Simulation summary

KC (P-62m) by PET-MAD-S 1.6 (machine-learned potential) -> cell volume per atom 23.9 Å3/atom; vs measured: KC (C2/m): volume 32.07 Å³/atom (diffraction)
HfMnRuRh (F-43m) by mBEEF -> cell volume per atom 15.2 Å3/atom